Simulation summary

VCd intermetallic in P2_1/m, #11 / DFT-PBEsol / mass density 8.139 g/cm3 / mean nearest-neighbour distance 2.594 Å / unit-cell edge length a 2.789 Å / cell parameter along the b axis 2.786 Å / length of lattice vector c 8.587 Å / conventional unit-cell parameter β 92.72 degrees
WMoS3Se, ultrathin sheet / hybrid DFT (HSE06) / unit-cell edge length a 3.186 Å / cell parameter along the b axis 5.516 Å / mean nearest-neighbour distance 2.411 Å / thickness excluding van der Waals radii 3.256 Å / shortest W–neighbor distance in the first coordination shell 2.390 Å / maximum first-shell bond length around tungsten 2.515 Å
In3Se2S in P3m1, #156 / r2SCAN+D3(BJ) / formation enthalpy -0.69 eV/atom
Pd9AuSn2 intermetallic in P4/mmm, #123 / PET-OMat-S (machine-learned potential) (remark: without LO-TO splitting) / ω_max(Γ) 191 cm^-1
Zn2SnGeN4 in Pmn2_1, #31, +0.75% biaxial strain parallel to (010) / DFT (r2SCAN) / directionally averaged hole effective mass (harmonic mean) 0.356 m₀ / ΔE vs. the undeformed cell 1.302 meV atom⁻¹ / avg. in-plane stress (+ = tension) 2.448 GPa
Cu3InSb2 (copper indium antimonide) in Cmcm, #63 / DFT (r2SCAN) / mean density of states in a window of roughly ±0.4 eV centred on EF 0.357 states/eV per atom
Zr2PdSi2 (zirconium palladium silicide) in Immm, #71, external pressure of 6 GPa / DFT-PBEsol / volume per atom 16.1 Å³/atom
Pd6CuAuIn2 intermetallic in P-1, #2, +1.6% biaxial strain in (001), no Poisson relaxation / hybrid DFT (HSE06) / mean density of states in a window of roughly ±0.4 eV centred on EF 0.282 states/eV per atom / ΔE vs. the undeformed cell 8.304 meV atom⁻¹ / avg. in-plane stress (+ = tension) 4.951 GPa
strontium pyroniobate (Sr2Nb2O7) in Cmc2_1, #36, uniaxial strain ε = -1.6% along [001] / DFT-PBEsol / volume per atom 13.6 Å³/atom; vs experiment: unstrained Sr2Nb2O7 (Cmc21): volume = 13.58 Å³/atom (diffraction)
C4H8N2S3 in P21, at 3 GPa / evGW@r2SCAN / computed energy band gap 3.68 eV
Mg4MnPd5 intermetallic in P4/mmm, #123 / DFT-PBEsol (remark: not the ground state) / computed energy band gap 0.00 eV
Ba2NiAl intermetallic in R3m, #160, same cell size and shape as Ba2PtAl / DFT (r2SCAN) / mean nearest-neighbour distance 2.974 Å / average of the 3 shortest interatomic distances from the Ni site 2.561 Å